First-principles data

Cd substituting for Ti in BaTiO3 in Amm2 (12.5% Cd) was studied in DFT-PBEsol, where its length of lattice vector a equals 4.018 angstrom, its lattice constant b equals 5.684 angstrom, its c equals 5.697 angstrom, its mean distance between the dopant and its 6 nearest neighbours equals 2.181 angstrom and its change in average atomic volume equals 2.548 %. Within DFT-r2SCAN, SiSn in I-4, No. 82 is found to have a length of lattice vector a of 9.465 angstrom and a c of 5.999 angstrom. Within DFT-r2SCAN, Ba at the Rb position (Ba_Rb) in cesium rubidium silver antimonide CsRbAgSb in P2₁/m, No. 11 (1 of 8 replaced) is found to have a length of lattice vector a of 6.635 angstrom, a lattice constant b of 6.613 angstrom, a c of 7.592 angstrom, a mean distance between the dopant and its 15 nearest neighbours of 4.156 angstrom and a change in average atomic volume of -0.763 %. TaPt₂S₃Se₃ in P3m1, No. 156 was studied in r2SCAN+D3(BJ), where its length of lattice vector a equals 3.564 angstrom and its c equals 16.84 angstrom. Cu at the Au position (Cu_Au) in francium gold bromide Fr₄AuBr₃ in Cmmm, No. 65 (1 of 4 replaced) was studied in DFT-HSE06, where its length of lattice vector a equals 10.65 angstrom, its lattice constant b equals 15.03 angstrom, its c equals 5.311 angstrom, its mean distance between the dopant and its 6 nearest neighbours equals 3.781 angstrom and its change in average atomic volume equals 0.286 %. Within DFT-r2SCAN, Cr at the Mo position (Cr_Mo) (8-fold site) in intermetallic Ta₄W₂Mo₃ in P-3m1, No. 164 (1 of 12 replaced) is found to have a length of lattice vector a of 4.530 angstrom, a c of 8.354 angstrom, a mean distance between the dopant and its 8 nearest neighbours of 2.743 angstrom and a change in average atomic volume of -0.583 %. Within DFT-r2SCAN, Cd substituting for Zn (site 5 of 5) in Mg2Zn5S7 in R3m (1 in 15) is found to have a length of lattice vector a of 3.876 angstrom, a c of 66.79 angstrom, a mean distance between the dopant and its 4 nearest neighbours of 2.515 angstrom and a change in average atomic volume of 1.274 %. Mg at the In position (Mg_In) in intermetallic CuIn₂Bi₂ in C2/c, No. 15 (1 of 12 replaced) was studied in DFT-PBEsol, where its length of lattice vector a equals 6.433 angstrom, its lattice constant b equals 12.10 angstrom, its c equals 6.337 angstrom, its mean distance between the dopant and its 9 nearest neighbours equals 3.090 angstrom and its change in average atomic volume equals -0.276 %. Li at the Cu position (Li_Cu) (next to 8 Cu and 4 Ni) in intermetallic NiCu₃ in P4/mmm, No. 123 (1 of 24 replaced) was studied in DFT-r2SCAN, where its length of lattice vector a equals 2.511 angstrom, its c equals 7.061 angstrom, its mean distance between the dopant and its 12 nearest neighbours equals 2.512 angstrom and its change in average atomic volume equals -0.007 %. K at the Ba position (K_Ba) in BaMnCO₃F₂ in P6₃/m, No. 176 (1 of 6 replaced) was studied in DFT-r2SCAN, where its length of lattice vector a equals 4.921 angstrom, its c equals 9.784 angstrom, its mean distance between the dopant and its 12 nearest neighbours equals 2.975 angstrom and its change in average atomic volume equals -0.259 %. As measured, LaNiO3 (R-3c) has a = 5.454, c = 13.101 Å (diffraction). rhombohedral LaNiO₃ was studied in DFT-r2SCAN, where its length of lattice vector a equals 5.460 angstrom and its c equals 13.09 angstrom. Within DFT-PBEsol, Zn at the Al position (Zn_Al) in intermetallic FeCoAl₂ in P4/mmm, No. 123 (1 of 16 replaced) is found to have a length of lattice vector a of 2.830 angstrom, a c of 5.684 angstrom, a mean distance between the dopant and its 8 nearest neighbours of 2.446 angstrom and a change in average atomic volume of 0.128 %. Within DFT-r2SCAN, Ni at the Ru position (Ni_Ru) (site 3 of 3) in intermetallic Ru₆RhAl₇ in P4/mmm, No. 123 (16.7% Ni doping) is found to have a length of lattice vector a of 2.979 angstrom, a c of 20.61 angstrom, a mean distance between the dopant and its 8 nearest neighbours of 2.531 angstrom and a change in average atomic volume of -1.446 %. Cd at the In position (Cd_In) in indium aluminum nitride InAl₃N₄ in Cmmm, No. 65 (1 of 4 replaced) was studied in DFT-r2SCAN, where its length of lattice vector a equals 5.977 angstrom, its lattice constant b equals 8.481 angstrom, its c equals 2.978 angstrom, its mean distance between the dopant and its 6 nearest neighbours equals 2.252 angstrom and its change in average atomic volume equals 0.298 %. Within DFT-HSE06, the magnesium lanthanum niobium nitride Mg₂LaNbN₄ in Pmn2₁, No. 31 is found to have a length of lattice vector a of 7.370 angstrom, a lattice constant b of 5.954 angstrom and a c of 5.444 angstrom. Within DFT-r2SCAN, Mg substituting for Mo in WC-type MoN in P-6m2 (1 in 27) is found to have a length of lattice vector a of 2.862 angstrom, a c of 2.835 angstrom, a mean distance between the dopant and its 6 nearest neighbours of 2.201 angstrom and a change in average atomic volume of -0.131 %. Within DFT-PBEsol, intermetallic Fe₄Co₂PtNi in P4/mmm, No. 123 is found to have a length of lattice vector a of 5.126 angstrom and a c of 3.502 angstrom. Ta at the Nb position (Ta_Nb) in intermetallic NbPt₅Pd₂ in I4/mmm, No. 139 (1 of 5 replaced) was studied in DFT-r2SCAN, where its length of lattice vector a equals 3.971 angstrom, its c equals 15.64 angstrom, its mean distance between the dopant and its 12 nearest neighbours equals 2.766 angstrom and its change in average atomic volume equals -0.010 %. Zn at the Cu position (Zn_Cu) in thallium copper hafnium selenide TlCuHfSe₃ in Cmcm, No. 63 (1 of 6 replaced) was studied in DFT-r2SCAN, where its length of lattice vector a equals 3.842 angstrom, its lattice constant b equals 14.76 angstrom, its c equals 10.19 angstrom, its mean distance between the dopant and its 4 nearest neighbours equals 2.424 angstrom and its change in average atomic volume equals 0.733 %. Within DFT-r2SCAN, Co substituting for Cu in Ti3Cu2Al in P4/mmm (1 in 8) is found to have a length of lattice vector a of 2.824 angstrom, a c of 11.10 angstrom, a mean distance between the dopant and its 12 nearest neighbours of 2.701 angstrom and a change in average atomic volume of 0.431 %. S at the Se position (S_Se) (next to 3 Bi) in tin bismuth indium selenide Sn₂Bi₃InSe₈ in C2/m, No. 12 (12.5% S doping) was studied in DFT-HSE06, where its length of lattice vector a equals 13.75 angstrom, its lattice constant b equals 4.102 angstrom, its c equals 15.58 angstrom, its mean distance between the dopant and its 3 nearest neighbours equals 2.732 angstrom and its change in average atomic volume equals -0.933 %. As measured, CoS2 (Pa-3) has a = 5.523 Å (pyrite). Within DFT-r2SCAN, cattierite (cobalt disulphide) is found to have a length of lattice vector a of 5.523 angstrom. Mn at the Ti position (Mn_Ti) in intermetallic TiAu₂ in I4/mmm, No. 139 (1 of 9 replaced) was studied in DFT-r2SCAN, where its length of lattice vector a equals 3.437 angstrom, its c equals 8.565 angstrom, its mean distance between the dopant and its 10 nearest neighbours equals 2.827 angstrom and its change in average atomic volume equals -0.070 %. Ti at the Sc position (Ti_Sc) in magnesium scandium chromium sulfide MgScCrS₄ in Imma, No. 74 (1 of 4 replaced) was studied in DFT-r2SCAN, where its length of lattice vector a equals 7.336 angstrom, its lattice constant b equals 7.354 angstrom, its c equals 10.40 angstrom, its mean distance between the dopant and its 6 nearest neighbours equals 2.491 angstrom and its change in average atomic volume equals -0.911 %. the indium selenide InSe₂ in C2/m, No. 12 was studied in rVV10, where its length of lattice vector a equals 7.482 angstrom, its lattice constant b equals 4.004 angstrom, its c equals 10.94 angstrom, its volumetric mass density equals 5.553 g cm⁻³, its mean nearest-neighbour distance equals 2.608 angstrom and its nearest-neighbor distance averaged over Se atoms equals 2.557 angstrom. intermetallic PtAg₃ in C2/m, No. 12 was studied in DFT-r2SCAN, where its length of lattice vector a equals 9.510 angstrom, its lattice constant b equals 2.856 angstrom, its c equals 4.969 angstrom, its volumetric mass density equals 12.95 g cm⁻³, its mean nearest-neighbour distance equals 2.843 angstrom and its β (conventional cell) equals 99.84 degrees. Within DFT-r2SCAN, the lithium bismuth oxide Li₃BiO₄ in P2/c, No. 13 is found to have a length of lattice vector a of 5.186 angstrom, a lattice constant b of 6.269 angstrom and a c of 5.277 angstrom. Within DFT-r2SCAN, C at the P position (C_P) (site 2 of 2) in Ga₅AlP₂As₄ in P3m1, No. 156 (1 of 8 replaced) is found to have a length of lattice vector a of 3.914 angstrom, a c of 19.45 angstrom, a mean distance between the dopant and its 4 nearest neighbours of 2.068 angstrom and a change in average atomic volume of -1.911 %. intermetallic CaMg₂Rh in Pnma, No. 62 was studied in DFT-r2SCAN, where its length of lattice vector a equals 7.860 angstrom, its lattice constant b equals 7.803 angstrom and its c equals 5.692 angstrom. Within DFT-PBEsol, intermetallic Fe₂Pd₃Ni₃ in Pmmm, No. 47 is found to have a length of lattice vector a of 3.635 angstrom, a lattice constant b of 3.707 angstrom and a c of 7.346 angstrom. Cd substituting for Ga (site 6 of 6) in In2Ga6P7As in R3m (1 in 18) was studied in DFT-r2SCAN, where its length of lattice vector a equals 3.965 angstrom, its c equals 77.86 angstrom, its mean distance between the dopant and its 4 nearest neighbours equals 2.531 angstrom and its change in average atomic volume equals 0.845 %. L12 NbRu3 in Pm-3m was studied in DFT-PBEsol, where its length of lattice vector a equals 3.851 angstrom.